When the Ag-Cu-Ni-Sn compound AgCu<sub>3</sub>Ni<sub>2</sub>Sn<sub>2</sub> [#38] is calculated with r²SCAN, the N(E) within ~0.2 eV of E<sub>F</sub> is 0.433 states/eV per atom.
When ordered P<sub>2</sub>Se<sub>0.5</sub>S<sub>2.5</sub> [#8] (under an applied pressure of 0.5 GPa) is calculated with TPSS (remark: doubtful: the gap is so narrow that the bands may be crossed or inverted), the calculated minimum direct energy gap is 0.471 eV.
We ran r²SCAN on a 2D slab of WS<sub>2</sub> (tungsten sulfide) (ε<sub>biax</sub> = +1% in plane) and found that its E<sub>vac</sub> − E<sub>CBM</sub> is 4.21 eV.
When ordered CdS<sub>0.25</sub>Se<sub>0.5</sub>Te<sub>0.25</sub> [#156] is calculated with SevenNet-0 (machine-learned potential), the V/N is 30.5 Å³ per atom.
We ran MACE-MPA-0 (machine-learned potential) on ordered GaAs<sub>0.5</sub>Sb<sub>0.5</sub> [#156] and found that its minimum optical phonon frequency ω<sub>min</sub> at the Γ point (imaginary modes negative) is 51.05 cm⁻¹.
When Pt<sub>3</sub>Pb<sub>2</sub>TeS [#160] (+0.75% (0001) biaxial strain) is calculated with GGA-PBE, the a-axis lattice constant is 6.357 angstrom, the unit-cell edge length c is 14.41 angstrom, the crystallographic density D<sub>x</sub> is 11.45 g/cm³, the mean nearest-neighbour (NN) spacing is 2.558 angstrom, the minimum first-shell coordination distance d<sub>min</sub> of Te is 2.597 angstrom and the distance from Te to its farthest first-shell neighbor is 2.597 angstrom.
We ran HSE06 on 1T-ZrS<sub>2</sub> [#164] (at the lattice parameters of ZrSe<sub>2</sub>) and found that its calculated minimum direct energy gap is 2.482 eV.
When Ga<sub>3</sub>AlIn<sub>2</sub>N<sub>6</sub> (gallium aluminum indium nitride) [#157] is calculated with GGA-PBEsol (remark: without LO-TO splitting), the top zone-centre optical mode is 722 cm⁻¹.
We ran LDA on ordered Ba<sub>0.5</sub>Sr<sub>0.5</sub>Si<sub>2</sub> [#10] and found that its N(E) within ~0.2 eV of E<sub>F</sub> is 0.269 states/eV per atom.
We ran r²SCAN on B2 NiZn and found that its V/N is 11.6 Å³ per atom. Measurements on it find a volume of 12.30 Å³/atom (diffraction).
When HfTeF<sub>2</sub> [#123] is calculated with PET-MAD-S 1.6 (machine-learned potential), the minimum optical phonon frequency ω<sub>min</sub> at the Γ point (imaginary modes negative) is 45.70 cm⁻¹.
When CoNi<sub>3</sub>Si<sub>4</sub> (cobalt nickel silicide) [#146] (-1% (0001) biaxial strain) is calculated with LDA, the N(E) within ~0.2 eV of E<sub>F</sub> is 0.312 states/eV per atom.
We ran MACE-MPA-0 (machine-learned potential) on SiC [#194] and found that its V/N is 9.1 Å³ per atom. Experimentally, SiC (R3m) has a volume of 10.33 Å³/atom (diffraction).
We ran PBE+D3(BJ) on TiAsCl [#156] and found that its ΔE<sub>f</sub> is -0.91 eV/atom.
When ZrMoP2 [Imm2] is calculated with GGA-PBE, the N(E) within ~0.2 eV of E<sub>F</sub> is 0.283 states/eV per atom and the avg. Fermi velocity v<sub>F</sub> is 2.653 10⁵ m/s.
We ran PBE+D3(BJ) on AlB<sub>7</sub>N<sub>8</sub> [#35] (remark: doubtful) and found that its electron effective mass is 0.79 m_0.
When orthorhombic NiGe [#62] (uniaxial [100] strain of -0.8%) is calculated with GGA-PBE, the V/N is 13.7 Å³ per atom. As measured, unstrained NiGe (Pnma) has a volume of 13.40 Å³/atom (diffraction).
We ran GGA-PBEsol on SnGeSi [#12] and found that its V/N is 25.3 Å³ per atom.
We ran GGA-PBEsol on a 2D slab of SnSb<sub>2</sub>Te<sub>4</sub> (ε<sub>biax</sub> = +2% in plane) and found that its mean nearest-neighbour (NN) spacing is 3.052 angstrom, its out-of-plane distance between the outermost atoms is 10.78 angstrom, its minimum first-shell coordination distance d<sub>min</sub> of Sb is 2.995 angstrom and its distance from Sb to its farthest first-shell neighbor is 3.169 angstrom.
When argutite (GeO<sub>2</sub>) is calculated with SevenNet-l3i5 (machine-learned potential) (remark: without LO-TO splitting), the top zone-centre optical mode is 793 cm⁻¹. Experimentally, it has a highest zone-centre phonon of 873 cm⁻¹ (rutile-type, 300 K, micro-Raman spectroscopy).
When ordered InP<sub>0.5</sub>As<sub>0.5</sub> [#8] ((001) biaxial strain, ε<sub>∥</sub> = +1.6%, ε<sub>⊥</sub> = 0) is calculated with LDA, the ΔE vs. the undeformed cell is 6.238 meV/atom and the mean in-plane stress (negative in compression) is 2.309 GPa.
We ran GGA-PBE on B2 ScCu [Pm-3m] and found that its N(E) within ~0.2 eV of E<sub>F</sub> is 0.705 states/eV per atom, its avg. Fermi velocity v<sub>F</sub> is 4.765 10⁵ m/s, its Voigt–Reuss–Hill shear modulus is 40.06 GPa, its E<sub>VRH</sub> is 104.4 GPa, its C11 is 128.7 GPa and its C12 is 67.83 GPa.
When CdTe (cadmium telluride) is calculated with GGA-PBEsol, the a-axis lattice constant is 6.493 angstrom, the crystallographic density D<sub>x</sub> is 5.823 g/cm³, the mean nearest-neighbour (NN) spacing is 2.812 angstrom, the minimum first-shell coordination distance d<sub>min</sub> of Cd is 2.812 angstrom and the distance from Cd to its farthest first-shell neighbor is 2.812 angstrom. Experimentally, it has a = 6.481 Å (zincblende, 298 K) and a density of 5.85 g/cm³ (polycrystal, hot-pressed).
We ran GGA-PBEsol on PbAl<sub>2</sub>HfO<sub>6</sub> (lead aluminum hafnium oxide) [#121] and found that its V/N is 10.3 Å³ per atom.
When the Ta-Co compound TaCo<sub>7</sub> [#123] is calculated with PET-OMat-S (machine-learned potential), the ΔE<sub>f</sub> is -0.06 eV/atom.
When MgGaSe<sub>2</sub>I [#10] is calculated with GW (G0W0 from PBE), the calculated minimum direct energy gap is 1.520 eV.
When CdSnSi<sub>2</sub>O<sub>6</sub> [#15] (+1.2% (001) biaxial strain) is calculated with GGA-PBEsol, the harmonic average of the effective mass of holes over crystal directions is 1.291 m_0, the ΔE vs. the undeformed cell is 1.617 meV/atom and the mean in-plane stress (negative in compression) is 1.926 GPa.
When TiSi<sub>5</sub>C<sub>6</sub> [#146] is calculated with PET-OMAD-S (machine-learned potential), the ΔE<sub>f</sub> is -0.18 eV/atom.
When ordered TaW<sub>0.5</sub>Mo<sub>0.5</sub>C<sub>2</sub> [#38] ((010) biaxial strain, ε<sub>∥</sub> = +3%, ε<sub>⊥</sub> = 0) is calculated with r²SCAN (remark: doubtful), the ΔE vs. the undeformed cell is 45.57 meV/atom.
When ordered Sc<sub>0.5</sub>Ga<sub>0.5</sub>N [#166] is calculated with r²SCAN, the minimum optical phonon frequency ω<sub>min</sub> at the Γ point (imaginary modes negative) is 138.3 cm⁻¹, the mean clamped-ion dielectric constant is 8.047, the n<sub>avg</sub> (long-wavelength limit, mean over directions) is 2.837 and the birefringence (n<sub>e</sub> − n<sub>o</sub>) is -0.060.
We ran GGA-PBE on CsKAgGaCl6 [P42/mmc] (remark: doubtful: it includes the strain energy of another functional's geometry) and found that its ΔE<sub>f</sub> is -1.48 eV/atom.
When Na<sub>3</sub>AuO (sodium gold oxide) [#221] is calculated with GGA-PBEsol, the electron effective mass is 0.24 m_0.